First-principles data

r2SCAN+D3(BJ) run on Al1 Br6 Ga1 Pb1 (space group No. 146), [11-20] axis strained uniaxially by +1% finished: unit-cell edge length c = 22.23 Å, crystal density = 4.298 g/cm^3, mean nearest-neighbour distance = 2.448 Å, shortest bond length from Al to its first coordination sphere = 2.325 Å, distance from aluminum to the furthest atom in its first coordination sphere = 2.434 Å, mean lateral strain ε_lat = -0.263 %
rev-vdW-DF2 run on As2 Au1 Ga3 Se2 (space group No. 115) finished: lowest optical phonon frequency at Γ (imaginary shown as negative) = -104.8 cm^-1
DFT-LDA run on Cu2 In2 O2 S1 Se1 (space group No. 99) finished: density of states N(E) averaged over approximately E_F ± 0.2 eV = 0.241 states/eV per atom
r2SCAN+D3(BJ) run on Al2 S2 Se3 (space group No. 8), [010] axis strained uniaxially by +2% finished: harmonic average of the effective mass of holes over crystal directions = 3.405 mₑ
DFT (PBEsol) run on P1 Sc4 Se3 (space group No. 139), cell parameters taken from Sc4AsSe3 finished: bulk elastic modulus = 84 GPa
hybrid DFT (HSE06) run on Cs2AgBiCl6 double perovskite (space group No. 225) finished: cell volume per atom = 32.3 Å3/atom; vs experimental value: volume = 31.43 Å³/atom (293 K, diffraction)
DFT (PBEsol) run on Ba2CdSe3 (space group Pnma), on the lattice of Ba2CdS3 finished: calculated band-gap energy = 1.67 eV
DFT-LDA run on Mo1 Nb2 S8 Ti1 (space group No. 44), under an applied pressure of 0.5 GPa finished: calculated band-gap energy = 0.00 eV